MnRhP (P-62m): calculated and measured properties

Lattice constant a
- calculated, r2SCAN: 6.224 Å
- expt.: 6.223 Å (X-ray diffraction)

Bulk modulus
- calculated, SevenNet-l3i5 (machine-learned potential): 196.7 GPa
- calculated, PBEsol: 209.3 GPa
- calculated, r2SCAN: 169 GPa
- expt.: 213.5 GPa (high-pressure X-ray diffraction)

Net moment
- calculated, PBE: 1.037 μB/atom
- calculated, LDA: 1.028 μB/atom
- calculated, optB88-vdW: 1.028 μB/atom
- calculated, rMS-RPBEl: 1.067 μB/atom
- calculated, HSE12s: 1.508 μB/atom
- calculated, PBEsol: 1.02 μB/atom
- calculated, r2SCAN: 0 μB/atom
- calculated, HSE06: 1.347 μB/atom
- expt.: 1 μB (saturation moment per atom, 4.2 K, magnetization)
- expt.: 1.067 μB (saturation moment per atom, single crystal, 2 K, SQUID magnetometry)

Lattice constant c
- calculated, r2SCAN: 3.582 Å
- expt.: 3.585 Å (X-ray diffraction)